ilmenite ZnSnO3: theory against experiment

Lattice constant a
- calculated, r²SCAN: 5.299 Å
- calculated, HSE: 5.293 Å
- calculated, GGA-PBEsol: 5.315 Å
- calculated, DFT-LDA: 5.269 Å
- calculated, GGA-PBE: 5.378 Å
- experiment: 5.284 Å (ilmenite, powder X-ray diffraction)

Band gap
- calculated, GW (G0W0@HSE06): 3.90 eV
- calculated, HSE: 3.36 eV
- calculated, DFT-LDA: 1.43 eV
- calculated, GGA-PBEsol: 1.39 eV
- calculated, r²SCAN: 2.20 eV
- calculated, B3LYP: 3.56 eV
- calculated, GGA-PBE: 1.33 eV
- calculated, evGW@r²SCAN: 4.04 eV
- calculated, r²SCAN+SOC: 2.14 eV
- calculated, optB88-vdW: 1.36 eV
- calculated, PBE+D3: 1.29 eV
- calculated, r²SCAN0: 4.52 eV
- calculated, GW (G0W0@r²SCAN): 3.46 eV
- calculated, mBJ: 3.02 eV
- experiment: 3.7 eV (optical gap, at an unstated temperature, by optical absorption)

Lattice constant c
- calculated, DFT-LDA: 13.86 Å
- calculated, HSE: 14.12 Å
- calculated, r²SCAN: 14.06 Å
- calculated, GGA-PBEsol: 14.04 Å
- calculated, GGA-PBE: 14.29 Å
- experiment: 14.091 Å (powder, X-ray diffraction)